* LiCrO2 (P2/c): DFT-PBEsol frequency of the highest optical mode at Γ in the computed cell 630.5 cm⁻¹, maximum atom-resolved spin moment 2.313 μ_B; vs lab value: LiCrO2 (R-3m): ordered moment 2.68 μB (for Cr, neutron diffraction)